Simulation summary

We ran r2SCAN+U+rVV10 on tetragonal Fr3CoBr5 [I4/mcm, no. 140] and found that its energy above hull is 2 meV/atom, its density is 5.26 g/cm³ and its formation energy with spin-orbit coupling is -1.592 eV/atom. We ran DFT (r2SCAN) on monoclinic Sr3In3Al [C2/m, no. 12] and found that its states at the Fermi level is 0.63 per eV per atom. When Sb3Te [Cmcm] is calculated with r2SCAN+rVV10, the absorption of a small sphere in water (400 to 700 nm) is 6.1 μm²/μm³ and the absorption of a small sphere in water (700 to 1350 nm) is 1.5 μm²/μm³. We ran DFT (r2SCAN) on tetragonal Gd2CoGa8 [P4/mmm, no. 123] and found that its mean Bader basin volume (Gd) is 16.9 Å³, its mean Bader basin volume (Co) is 14.1 Å³ and its mean Bader basin volume (Ga) is 18.7 Å³. We ran DFT (r2SCAN) on monoclinic Cd2P3Cl [C2/c, no. 15] and found that its bulk over shear modulus is 1.94, its longitudinal sound speed is 4.38 km/s, its transverse sound speed is 2.42 km/s, its mean sound speed is 2.70 km/s, its Debye temperature is 284 K and its minimum lattice thermal conductivity is 0.64 W/(m K). We ran r2SCAN+rVV10 shifted to the HSE06 gap on rhombohedral Rb3UPu3S8 [R-3m, no. 166] and found that its refractive index at 589 nm (across c) is 2.61 and its refractive index at 589 nm (along c) is 2.06. We ran DFT (r2SCAN) on spinel ZnIn2O4 and found that its field gradient Vzz (Zn) is 0.00 ×10²¹ V/m², its field gradient Vzz (In) is -1.07 ×10²¹ V/m², its field gradient's asymmetry (In) is 0.00, its quadrupole coupling size (In) is 19.9 MHz, its highest NQR line (In) is 3.32 MHz and its field gradient Vzz (O) is 3.53 ×10²¹ V/m². When AgAlO2 [P63/mmc] is calculated with DFT (r2SCAN), the bulk modulus is 174 GPa. We ran DFT (r2SCAN) on hexagonal SrIr3Zn2 [P6/mmm, no. 191] (remark: metallic, and in good metals electrons carry most of the heat) and found that its bulk over shear modulus is 4.09, its longitudinal sound speed is 4.10 km/s, its transverse sound speed is 1.76 km/s, its mean sound speed is 1.99 km/s, its Debye temperature is 228 K and its minimum lattice thermal conductivity is 0.63 W/(m K). We ran DFT (r2SCAN) on tetragonal Mn(BH4)2 [P-4n2, no. 118] and found that its Neel temperature is 102 K, its mean field temperature is 153 K, its Curie Weiss temperature is -159 K, its magnon bandwidth is 16 meV and its fastest magnon speed is 7.2 km/s. We ran r2SCAN+rVV10 on orthorhombic Ba4GaBi8 [Pmm2, no. 25] and found that its mean Bader basin volume (Ba) is 29.1 Å³, its mean Bader basin volume (Ga) is 22.7 Å³ and its mean Bader basin volume (Bi) is 40.5 Å³. When tetragonal La2NiAg [P4/mmm, no. 123] is calculated with DFT (r2SCAN), the electrons per atom (filled shells, La 5d) is 2.3, the band centre from the Fermi level (filled shells, La 5d) is -1.92 eV, the electrons per atom (filled shells, La 4f) is 0.2, the band centre from the Fermi level (filled shells, La 4f) is -1.45 eV, the electrons per atom (filled shells, Ni 3d) is 8.8 and the band centre from the Fermi level (filled shells, Ni 3d) is -1.78 eV. We ran DFT (r2SCAN) on orthorhombic Rh2SiSb [Pmn21, no. 31] and found that its nearest neighbours (Rh–Si) is 2.43 Å and its nearest neighbours (Rh–Sb) is 2.57 Å. When trigonal AgRhTeO6 [P-31c, no. 163] is calculated with DFT (r2SCAN), the sizes of spin moments (with spin-orbit coupling, Rh) is 0.47 μB. When PuBi [Fm-3m] is calculated with r2SCAN+rVV10, the elastic constant (C11) is 137 GPa, the elastic constant (C12) is 9.1 GPa and the elastic constant (C44) is 11.9 GPa. When rhombohedral Cs2Pd2Au [R-3m, no. 166] is calculated with r2SCAN+rVV10, the volume is 40.0 Å³/atom. When tetragonal Sr2NiPd4Ga3 [P-4m2, no. 115] is calculated with DFT (r2SCAN), the mean Bader charge (Sr) is 1.40 e, the mean Bader charge (Ni) is -0.12 e, the mean Bader charge (Pd) is -0.83 e and the mean Bader charge (Ga) is 0.20 e. When AuAlTe2 [P42/m] is calculated with r2SCAN+rVV10, the mean Bader charge (Au) is -0.26 e, the mean Bader charge (Al) is 1.98 e and the mean Bader charge (Te) is -0.86 e. We ran r2SCAN+U shifted to the HSE06 gap on tetragonal Ba2BiCoO6 [I4/mmm, no. 139] and found that its refractive index at long wavelengths is 2.52, its electronic permittivity is 6.35, its refractive index at 589 nm is 3.05, its birefringence at long wavelengths is 0.085, its birefringence at 589 nm is 0.494 and its onset of direct absorption at 1 per μm is 1.53 eV. When MnFeCoGa [Pmmm] is calculated with DFT (r2SCAN), the reflectance (450 nm) is 55 %, the reflectance (550 nm) is 54 %, the reflectance (633 nm) is 58 % and the reflectance (650 nm) is 58 %. When AlRh2O6 [P42/mnm] is calculated with DFT (r2SCAN), the nearest neighbours (Al–O) is 1.89 Å and the nearest neighbours (Rh–O) is 1.93 Å. When trigonal Ca2Pd4GeSi [P-3m1, no. 164] is calculated with DFT (r2SCAN), the quadrupole coupling size (Ge) is 47.6 MHz, the highest NQR line (Ge) is 7.93 MHz, the field gradient Vzz (Si) is 4.06 ×10²¹ V/m² and the field gradient's asymmetry (Si) is 0.00. When rhombohedral CsAmCl6 [R-3m, no. 166] is calculated with r2SCAN+rVV10, the nearest neighbours (Am–Cl) is 2.52 Å and the nearest neighbours (Cs–Cl) is 3.63 Å. In experiments on NaTaO3 (Pnma), the volume is 12.54 Å³/atom (diffraction). When tetragonal NaTaO3 [P4/mbm, no. 127] is calculated with DFT (r2SCAN), the volume is 11.9 Å³/atom. When orthorhombic Sc2C [Pnnm, no. 58] is calculated with DFT (r2SCAN), the volume is 17.0 Å³/atom. When tetragonal ZrCoCuSi2 [I-4m2, no. 119] is calculated with DFT (r2SCAN), the energy of formation is -0.60 eV/atom. We ran DFT (r2SCAN) on rhombohedral BaSrCa2Au4 [R-3m, no. 166] and found that its energy of formation is -0.75 eV/atom. When tetragonal Fe2Rh5Cu [I4/mmm, no. 139] is calculated with DFT (r2SCAN), the nearest neighbours (Fe–Rh) is 2.65 Å, the nearest neighbours (Rh–Cu) is 2.65 Å and the nearest neighbours (Rh–Rh) is 2.65 Å. When rhombohedral Sc3Ni2Al7 [R-3m, no. 166] is calculated with DFT (r2SCAN), the colour CIELAB (L*) is 78, the colour CIELAB (a*) is 2, the colour CIELAB (b*) is 0.00 and the colour CIELAB (C*) is 2. We ran DFT (r2SCAN) on tetragonal HfZrMnRh [P4mm, no. 99] (remark: metallic, and in good metals electrons carry most of the heat) and found that its bulk over shear modulus is 2.29, its longitudinal sound speed is 5.12 km/s, its transverse sound speed is 2.69 km/s, its mean sound speed is 3.01 km/s, its Debye temperature is 352 K and its minimum lattice thermal conductivity is 0.90 W/(m K). We ran DFT (r2SCAN) on cubic Pd7Sb [Fm-3m, no. 225] and found that its nearest neighbours (Pd–Pd) is 2.80 Å and its nearest neighbours (Pd–Sb) is 2.80 Å. When monoclinic RbMgTiBr6 [C2/c, no. 15] is calculated with r2SCAN+U+rVV10, the site moments (Ti) is 0.89 μB.